Computed values

zircon-type yttrium orthovanadate, uniaxial strain ε = +1.5% along [110] by MACE-MPA-0 (machine-learned potential) → total energy per atom referenced to zero strain 0.654 meV atom⁻¹, σ_uniaxial (tensile > 0) 1.001 GPa
KNaH2Te2 [Pm, No. 6], uniaxial strain ε = +2.4% along [010] by GLLB-SC → mh* (harmonic average over directions) 0.828 mₑ
Al4Te [P4_2/nmc, No. 137] by PET-OMat-S (machine-learned potential) → atomic volume 21 Å³/atom
Ga2CS [P3m1, No. 156] by PBEsol → ΔEf 0.0 eV atom⁻¹
Hg4ZnS5 [I-4m2, No. 119] by PBE → ρ 6.692 g cm⁻³, mean nearest-neighbour distance 2.533 angstrom, lattice parameter a 4.143 angstrom, cell length c 29.73 angstrom, mean bond length between the S site and its 4 nearest neighbours 2.552 angstrom
Li3AgBr4 [R-3m] by SevenNet-l3i5+D3(BJ) (machine-learned potential) → ΔEf -1.4 eV atom⁻¹
YSc4InN6 [Cm, No. 8], -1% (100) biaxial strain by r2SCAN → lattice parameter a 14.26 angstrom, unit-cell edge length b 3.230 angstrom, cell length c 6.447 angstrom, ρ 5.363 g cm⁻³, mean nearest-neighbour distance 2.248 angstrom, shortest N nearest-neighbour distance 2.218 angstrom
V4AlSe8 [F-43m], on the lattice of V4AlS8 by PBE (remark: doubtful: the average over energy may be far from the value at the Fermi level itself, and can even change the other way) → spin polarisation near the Fermi level -8.81 %
rutile-type zirconia [P4_2/mnm, No. 136] by rigid-ion Morse (force field) → atomic volume 13 Å³/atom [experiment: ZrO2 (P21/c): volume 11.72 Å³/atom (diffraction)]
TaReS4 [P-6m2, No. 187] by r2SCAN (remark: doubtful: it includes the strain energy of another functional's geometry) → ΔEf -0.8 eV atom⁻¹
SrPbTi2O6 [P4/mmm] by LDA → calculated smallest direct gap 2.043 eV
selenium dioxide [Pmc2_1, No. 26], -1% (001) biaxial strain by HSE06@PBE → calculated smallest direct gap 5.392 eV